DFT results

zinc-blende BP (F-43m), +1.5% biaxial strain in the (110) plane
functional: PBE
volume: 12.1 Å3/atom
measured: unstrained BP (F-43m): volume 11.68 Å³/atom (diffraction)

marcasite FeS$_2$
functional: LAK
calculated lowest direct bandgap: 1.795 eV

In$_2$NAs (#115)
functional: PBEsol
Debye temperature derived from elastic moduli: 249.6 K

Cs$_2$AgSbBr$_6$ double perovskite
functional: PBEsol
remark: without LO-TO splitting
ω$_{max}$(Γ): 173 cm⁻¹

GaScAl$_2$N$_4$ (#166)
functional: PBE
formation energy: -1.03 eV per atom

Heusler ZrCu$_2$Al
functional: SevenNet-l3i5 (machine-learned potential)
formation energy: -0.37 eV per atom

rock salt YS (#225), +2% uniaxial strain along [110], other dimensions held
functional: PBEsol
bulk resistivity at room temperature: 22.1 μΩ cm

osbornite (TiN)
functional: PBEsol
bulk modulus K: 301 GPa
measured: bulk modulus 292 GPa